Simulation summary

[HSE06+D3(BJ)] Hf3ZrS5Se3 in Cm: calculated widest band gap in the vicinity of the Fermi level = 1.123 eV, calculated energy of the lowest unoccupied state relative to the highest occupied state = 1.123 eV
[r2SCAN] Zn3Al2SnO8 in Cm, #8, neutral H(i) center, cell size N_atoms = 28: calculated widest band gap in the vicinity of the Fermi level = 1.755 eV, calculated energy of the lowest unoccupied state relative to the highest occupied state = 0.000 eV
[HSE06+D3(BJ)] laffittite (AgHgAsS3): calculated widest band gap in the vicinity of the Fermi level = 2.083 eV, calculated energy of the lowest unoccupied state relative to the highest occupied state = 2.083 eV; vs experimental value: optical gap 1.9 eV (at an unstated temperature)
[HSE06@PBE] HfSSe in Cm, #8: calculated widest band gap in the vicinity of the Fermi level = 1.532 eV, calculated energy of the lowest unoccupied state relative to the highest occupied state = 1.532 eV
[HSE03] diamond cubic Si in Fd-3m: calculated widest band gap in the vicinity of the Fermi level = 1.102 eV, calculated energy of the lowest unoccupied state relative to the highest occupied state = 1.102 eV; vs experimental value: band gap 1.14 eV (diamond, 298 K)
[HSE06] ordered Ga0.75Al0.25N in P-43m, #215: calculated widest band gap in the vicinity of the Fermi level = 3.663 eV, calculated energy of the lowest unoccupied state relative to the highest occupied state = 3.663 eV; vs experimental value: Ga0.75Al0.25N (alloy, amorphous): optical gap 4.1 eV (film, from transmission cutoff near 300 nm, UV-visible transmission)
[PW91] GeSi2N4 in Pm, Sb substituting for Si (site 3 of 4), 25% Sb: calculated widest band gap in the vicinity of the Fermi level = 0.736 eV, calculated energy of the lowest unoccupied state relative to the highest occupied state = 0.000 eV
[HSE06@PBE] Cd3Se2Te in P63mc, #186, Zn(Cd) center (next to 4 Se), 1 in every 18 substituted: calculated widest band gap in the vicinity of the Fermi level = 0.808 eV, calculated energy of the lowest unoccupied state relative to the highest occupied state = 0.808 eV
[r2SCAN] Cu2WS4, As(S) center in a sheet, 12.5% As substitution: calculated widest band gap in the vicinity of the Fermi level = 1.063 eV, calculated energy of the lowest unoccupied state relative to the highest occupied state = 0.271 eV
[rev-vdW-DF2] WSSe in P3m1, P substituting for S (site 1 of 4), 1 in 16 (remark: doubtful): calculated widest band gap in the vicinity of the Fermi level = 0.501 eV; vs experimental value: WSSe (P3m1): optical gap 1.89 eV (film, 1 layer, 4 K, reflectance contrast and photoluminescence)
[r2SCAN] Mg2Zn3O5 in Cm, Li substituting for Zn (site 3 of 3), 1 in 9: calculated widest band gap in the vicinity of the Fermi level = 2.234 eV, calculated energy of the lowest unoccupied state relative to the highest occupied state = 0.000 eV; vs experimental value: Zn0.6Mg0.4O (alloy, wurtzite, P63mc): optical gap 4.35 eV (film, 298 K, approximate, excitonic absorption edge, barrier layers, optical transmittance)
[PBEsol] CaGa4O7 in C2/c, #15: calculated widest band gap in the vicinity of the Fermi level = 2.417 eV, calculated energy of the lowest unoccupied state relative to the highest occupied state = 2.417 eV